First-principles data

Within r2SCAN meta-GGA, TaO (tantalum monoxide) (R-3m) (at p = 8 GPa) (remark: without LO-TO splitting) is found to have a highest-frequency Γ mode without LO–TO splitting of 389 1/cm.

Zr2MgIn (Pmmm) (using the Zr2ZnIn cell parameters) was studied in r2SCAN meta-GGA, where its nearest-neighbor distance averaged over all atoms equals 3.025 Å and its mean bond length between the Mg site and its 12 nearest neighbours equals 3.058 Å.

Within MACE-MPA-0 (machine-learned potential), Pt3Pd6TlCd2 (C2/m) is found to have an isotropic shear modulus μ (Hill approximation) of 43.54 GPa, a Young's modulus (Voigt–Reuss–Hill average) of 117.8 GPa, a highest zone-center phonon frequency of the computed cell of 177.1 1/cm, a ν_VRH of 0.353, a vL (polycrystal) of 3.756 km/s and a polycrystalline transverse sound velocity of 1.789 km/s.

Al3P2As (I-4m2) (+0.5% (110) biaxial strain) was studied in GFN1-xTB (tight binding), where its strain energy equals 0.316 meV per atom and its direction-averaged in-plane stress σip (positive for tension) equals 0.469 GPa.

Within MACE-MPA-0 (machine-learned potential), MoCuNi2 (Pmm2) is found to have a cell volume per atom of 12 Å^3/atom.

Sr2AuIn3 (Cm) was studied in HSE06 hybrid DFT, where its calculated VBM–CBM gap equals 0.0 eV.

tetragonal germania (strained +3.6% in shear between [001] and [100]) was studied in DFT (PBEsol), where its strain energy equals 5.397 meV per atom and its shear stress τ equals 5.086 GPa.

BaS3 (Aea2) was studied in DD-RSH-CAM, where its calculated smallest direct gap equals 2.924 eV. When BaS3 (P-421m) is measured, the optical gap is 2.6 eV (give or take 0.1, at room temperature, from a Tauc plot of transmittance, on a polycrystalline film).